Calculated properties

Task: estimate the DFT (LDA) result for GeSnO$_2$ in #99.
Answer: volume 15.1 Å³/atom

Task: estimate the r2SCAN+SOC result for InAlNSb in P3m1 (-2% uniaxial strain along [0001]) (remark: doubtful).
Answer: E(ε) − E(0) 3.650 meV per atom

Task: estimate the DFT-PBEsol result for RuFe6 in C2/m (-1.5% uniaxial strain along [010]).
Answer: maximum first-shell bond length around ruthenium 2.916 Å and mean lateral strain ε$_{lat}$ 0.459 %

In the lab, unstrained TiSe (Pnma) shows a volume of 17.56 Å³/atom (diffraction).
Q: What does DFT-PBEsol give for TiSe in Pnma (+0.8% uniaxial strain along [100])?
A: The volume is 16.9 Å³/atom.